First-principles data

* Ga3InMg4Sr2 in P-4m2, neutral In-on-Ga antisite defect (4-fold site), 30-atom cell, from the pure elements: DFT-LDA (remark: doubtful: it includes the strain energy of another functional's geometry) formation energy -0.23 eV
* Ni2Nb in I4/mmm, neutral Ni-on-Nb antisite defect, 27-atom cell, Ni-rich: rSCAN (remark: doubtful: it includes the strain energy of another functional's geometry) formation energy 0.52 eV
* AlMo3W2N6 in P3m1, neutral W vacancy (site 1 of 2), 48-atom cell: GGA-PBEsol density of states within about 0.4 eV of the Fermi level 0.480 states/eV per atom
* Au5Zn4Al in P4/mmm, Ni substituting for Zn (next to 1 Al, 8 Au and 5 Zn), 1 in 16: r²SCAN substitution energy 0.20 eV
* NiMgSi in P4/nmm, substitutional Cu on the Ni site, 1 in 8: r2SCAN+rVV10 substitution energy 0.72 eV
* Zn2SiO4 in I-42m, (101) surface plane, 8.1 Å film: DFT-LDA electron affinity 4.57 eV
* Ga2InAs3 in P-4m2, neutral Ga-on-As antisite defect (site 2 of 3), 24-atom cell, from the pure elements: r²SCAN formation energy 2.00 eV
* MoWNbTa in F-43m, (110) surface plane, 4.5 Å film: r²SCAN density of states within about 0.2 eV of the Fermi level 1.299 states/eV per atom
* ordered Si0.5Sn0.5 in Pmna, (100) surface plane, 4.2 Å film, hydrogen-capped: SevenNet-l3i5 (machine-learned potential) surface energy relative to the bulk and H2 molecules 0.445 J/m²
* PdPtHfMg in F-43m, neutral Hf-on-Pt antisite defect, 32-atom cell, from the pure elements: HSE (remark: doubtful: it includes the strain energy of another functional's geometry) formation energy 4.43 eV
* AlCo in P3m1, (11-20) surface plane, 5.3 Å film: r²SCAN work function 4.29 eV
* AuPt in Cmmm, (100) surface plane, 8.3 Å film: HSE work function 4.95 eV
* Pb3O4 in P42/mbc, Al substituting for Pb (6-fold site), 1 in 12: DFT-LDA computed widest gap near the Fermi level 1.149 eV, computed gap between filled and empty levels 0.000 eV; vs experiment: undoped Pb3O4 (P42/mbc): band gap = 2.1 eV (diffuse reflectance spectroscopy)
* SnSi5 in P3m1, neutral Si-on-Sn antisite defect (site 2 of 2), 36-atom cell, Sn-rich: GGA-PBEsol formation energy -0.78 eV
* ceria (CeO2), (311) surface plane, 9.8 Å film: GGA-PBEsol ionization energy 5.30 eV; vs experiment: CeO2 (Fm-3m): ionisation energy = 7.55 eV (film, (111) face, photoelectron spectroscopy)
* MgCaGe in P4/nmm, (001) surface plane, 14.6 Å film: GGA-PBEsol surface energy 0.56 J/m2